When KMnO8W2 (P-1, no. 2) is calculated with DFT (r2SCAN), the largest single-site spin moment (m_max) is 3.710 μB.
We ran DFT-PBEsol on NbO6Sn2Ti (P4/mmm, no. 123) (remark: doubtful) and found that its largest single-site spin moment (m_max) is 0.144 μB.
When Ni3O8SrV (R-3m, no. 166) is calculated with PBE+U, the largest single-site spin moment (m_max) is 1.340 μB.
We ran DFT (LDA) on BiS4V (P2/m, no. 10) (under uniaxial strain of +1.5% in the [010] direction, other dimensions fixed) and found that its largest single-site spin moment (m_max) is 0.002 μB.
When CoCO3 (R-3c) (spins ferromagnetic) is calculated with DFT (LDA), the largest single-site spin moment (m_max) is 2.462 μB.
When InNi2O6Sb (R3, no. 146) is calculated with DFT-PBE, the largest single-site spin moment (m_max) is 1.442 μB. In the lab, InNi2O6Sb (R3) shows an ordered moment of 1.89 μB (for Ni, at 1.7 K, by neutron diffraction, on a powder).
We ran DFT (r2SCAN) on CoLiNbO4 (P4322, no. 95) and found that its largest single-site spin moment (m_max) is 2.640 μB.
When Cr3CsO9Ta (Pmn21, no. 31) is calculated with PBE+U, the largest single-site spin moment (m_max) is 2.450 μB.
When FeO6Sn2Ta (Fm-3m, no. 225) is calculated with DFT (r2SCAN) (remark: not the ground state), the largest single-site spin moment (m_max) is 4.144 μB.
We ran PBE+U on ordered Ba1.5Sr0.5CoO3 (Cc, no. 9) and found that its largest single-site spin moment (m_max) is 2.570 μB.
When VSnS4 (P3m1) (-2.25% biaxial strain in the (0001) plane) is calculated with DFT (LDA), the largest single-site spin moment (m_max) is 1.221 μB.
We ran MS2 on manganese(II) bromide (MnBr2) (C2/m, no. 12) (+1.6% (001) biaxial strain, out-of-plane dimension fixed) and found that its largest single-site spin moment (m_max) is 4.487 μB. When unstrained MnBr2 (CdI2 type, P-3m1) is measured, the ordered moment is 5 μB (for Mn).
We ran DFT (r2SCAN) on Co2Cr3NiO8 (R-3m, no. 166) and found that its largest single-site spin moment (m_max) is 2.800 μB.
When Fe2IrPd (P4/mmm, no. 123) (+1.6% (001) biaxial strain, out-of-plane dimension fixed) is calculated with RPBE, the largest single-site spin moment (m_max) is 2.936 μB.
When AgMn3NbO6 (R-3c, no. 167) is calculated with PBE+U, the largest single-site spin moment (m_max) is 4.600 μB.
When CuF6Pb (P-1, no. 2) is calculated with DFT (r2SCAN), the largest single-site spin moment (m_max) is 0.855 μB.
When GdPd2P2 (I4/mmm) is calculated with DFT (r2SCAN), the largest single-site spin moment (m_max) is 6.780 μB.
When AgO2V (P41212, no. 92) is calculated with DFT (r2SCAN), the largest single-site spin moment (m_max) is 1.820 μB.
When Mn2PdPt (Pmmm, no. 47) (uniaxial strain ∥ [100]: +3.6%) is calculated with DFT-PBE, the largest single-site spin moment (m_max) is 3.829 μB. In the lab, unstrained Mn2PdPt (L1_0 (CuAu-I type), Pt/Pd disordered, P4/mmm) shows an ordered moment of 4.093 μB (for Mn, 296 K, neutron powder diffraction).
We ran hybrid DFT (HSE06) on indite (iron indium sulfide) and found that its largest single-site spin moment (m_max) is 3.393 μB.
We ran DFT (r2SCAN) on CoKO3Y (Imm2, no. 44) and found that its largest single-site spin moment (m_max) is 0.886 μB.
When CrF12K4Pt (R-3m, no. 166) is calculated with hybrid DFT (HSE06), the largest single-site spin moment (m_max) is 1.730 μB.
When BaNiSn4 (Pnma, no. 62) is calculated with DFT-PBE, the largest single-site spin moment (m_max) is 0.000 μB.
We ran DFT-PBEsol on AlCuO6Sn2 (Pmm2, no. 25) and found that its largest single-site spin moment (m_max) is 0.100 μB.